Simulation summary

* anatase TiO2 (I41/amd): MACE-MPA-0+D3(BJ) (machine-learned potential) volume 11.6 Å³/atom [experimental value: volume = 11.17 Å³/atom (diffraction)]
* shandite-type Pd3Pb2Se2: r²SCAN volume 21.8 Å³/atom
* C3 Si1 Zr4 (P63/mmc): PET-MAD-S 1.6 (machine-learned potential) volume 14.8 Å³/atom
* 4H-carborundum (P63mc): PBE+D3 volume 10.4 Å³/atom [experimental value: SiC (R3m): volume = 10.34 Å³/atom (diffraction)]
* PbBi2TiO6 (R3): r²SCAN volume 14.9 Å³/atom
* Ca1 O6 Pb1 Ti2 (P4/mmm): PBE volume 12.1 Å³/atom
* Fe1 Ni2 (I4/mmm): SevenNet-0 (machine-learned potential) volume 10.7 Å³/atom
* CsW2O6 (Fd-3m), -3% biaxial strain in the (001) plane: PBEsol volume 14.8 Å³/atom
* N2 Nb1 Ta1 (P3m1), at 10 GPa: PBEsol volume 12.3 Å³/atom
* cubic AlLaO3 (Pm-3m): vdW-DF volume 11.4 Å³/atom [experimental value: volume = 11.11 Å³/atom (diffraction)]
* Ge2 Ni1 Pt1 (Pmc21): PBEsol volume 14.6 Å³/atom
* BP (boron monophosphide) (Fmm2): LDA volume 15.9 Å³/atom [experimental value: BP (F-43m): volume = 11.68 Å³/atom (diffraction)]